First-principles data

[MS-B86bl] Li2Sn2Se3 (space group P-1): calculated width of the largest electronic gap close to EF = 0.297 eV, calculated gap between the highest occupied and lowest unoccupied levels = 0.297 eV
[HSE06] O8Sr7Ta (space group Fmm2, #42), close pair: calculated width of the largest electronic gap close to EF = 3.325 eV
[HSE06] CaNi2P2O8 (space group R-3), neutral O vacancy (1-fold site), 52-atom cell: calculated width of the largest electronic gap close to EF = 3.679 eV, calculated gap between the highest occupied and lowest unoccupied levels = 3.679 eV, total magnetization of the cell = 0.000 μ_B, max. atomic spin moment ms = 1.760 μ_B
[r2SCAN+D3(BJ)] molybdenum oxytetrachloride (MoOCl4) (space group I4, #79): calculated width of the largest electronic gap close to EF = 1.483 eV, calculated gap between the highest occupied and lowest unoccupied levels = 1.483 eV
[CAM-B3LYP] NaCl-type tin(II) telluride: calculated width of the largest electronic gap close to EF = 2.523 eV, calculated gap between the highest occupied and lowest unoccupied levels = 2.523 eV; vs experimental value: band gap 0.18 eV (rock salt)
[B3LYP] CsKSe5 (space group Cm): calculated width of the largest electronic gap close to EF = 1.907 eV, calculated gap between the highest occupied and lowest unoccupied levels = 1.907 eV
[OFR2] Al2InN7Sc4 (space group Cm, #8), neutral N vacancy (VN) (site 3 of 7), 42-atom cell: calculated width of the largest electronic gap close to EF = 0.682 eV, calculated gap between the highest occupied and lowest unoccupied levels = 0.000 eV
[HSE06] CdHgSTe (space group I212121, #24): calculated width of the largest electronic gap close to EF = 0.660 eV, calculated gap between the highest occupied and lowest unoccupied levels = 0.660 eV
[HISS] FrRbSb3 (space group Fmmm, #69), Si substitutional on Sb (SiSb) (site 1 of 2), 1 in 18: calculated width of the largest electronic gap close to EF = 0.278 eV, calculated gap between the highest occupied and lowest unoccupied levels = 0.242 eV, max. atomic spin moment ms = 0.189 μ_B
[DD-r2SCANH] Al2SiTe (space group I-42d, #122), Ga substitutional on Al (GaAl), 1 in 16: calculated width of the largest electronic gap close to EF = 1.713 eV, calculated gap between the highest occupied and lowest unoccupied levels = 1.713 eV
[SCAN] Cd2HgMg3Te6 (space group Cm, #8), In substitutional on Mg (InMg) (site 1 of 3), 1 in 9: calculated width of the largest electronic gap close to EF = 1.022 eV, calculated gap between the highest occupied and lowest unoccupied levels = 0.000 eV
[DD-RSH-CAM] La2FeAlO6 (space group R-3), neutral H interstitial, 40-atom cell (remark: not the ground state; doubtful): calculated width of the largest electronic gap close to EF = 2.588 eV